Computed values

Compound & Space group & Theory & Formation energy per atom [eV atom⁻¹] & expt. \\
\hline
FeGa3 & #136 & r²SCAN & -0.1 & formation enthalpy -99.2 kJ/mol (powder, 298 K, direct synthesis calorimetry) \\